HfZrSn4S12, two-dimensional structure
functional: PBE
calculated band gap Eg: 0.99 eV

WSTe in P-6m2, biaxially strained by +2.4% in the (0001) plane
functional: PBE+D3(BJ)
calculated band gap Eg: 0.00 eV

MoCoNiSi6 in I4mm, at 6 GPa
functional: PBEsol
calculated band gap Eg: 0.00 eV

ordered SnS0.5Se0.5, two-dimensional structure, -1.2% uniaxial strain along the shortest lattice vector
functional: HSE06@PBE
calculated band gap Eg: 1.20 eV

CaCd2P2 in P-3m1, ε_[11-20] = +1.6%, uniaxial
functional: HSE06@PBE
calculated band gap Eg: 1.61 eV
measured: unstrained CaCd2P2 (P-3m1): band gap 1.58 eV (powder, photoluminescence)

CuAgCr2Ti2S8 in Imm2, ε_[100] = +2%, uniaxial
functional: r²SCAN
remark: doubtful: the gap is so narrow that the bands may be crossed or inverted
calculated band gap Eg: 0.05 eV

NiAg2Al3 in P4/mmm, -1.5% biaxial strain in the (001) plane
functional: RPBE
calculated band gap Eg: 0.00 eV

Ga6PAs5 in Cm
functional: GW (G0W0 from PBE)
calculated band gap Eg: 1.12 eV

ordered Sn0.5Si0.5O2 in Cmmm, biaxially strained by -1.5% in the (001) plane
functional: TPSS
calculated band gap Eg: 2.20 eV

NaSnP in P63mc
functional: GW (G0W0 from PBE)
calculated band gap Eg: 0.97 eV
measured: optical gap 0.95 eV (from a Tauc plot for an indirect gap, at an unstated temperature, by diffuse reflectance)

PdCuIr4 in P4/mmm
functional: PBEsol
calculated band gap Eg: 0.00 eV

MoIrSi in F-43m
functional: optB88-vdW
calculated band gap Eg: 0.00 eV

MgZnSi2O6 in C2/c
functional: PBEsol
calculated band gap Eg: 4.00 eV

BaSrTi2O6 in Pm, +2.4% biaxial strain in the (001) plane, other dimensions held
functional: PBEsol
calculated band gap Eg: 2.17 eV
measured: Ba0.5Sr0.5TiO3 (alloy, Pm-3m): optical gap 3.96 eV (film)

8H-carborundum in P63mc, biaxially strained by +2% in the (0001) plane
functional: GFN1-xTB (tight binding)
calculated band gap Eg: 2.11 eV
measured: unstrained SiC (8H, P63mc): band gap 2.86 eV (indirect, exciton gap)

phosphorus(V) oxide in Fdd2
functional: HSE06@PBE
calculated band gap Eg: 7.85 eV
measured: P2O5 (amorphous): optical gap 8.6 eV (UV absorption edge)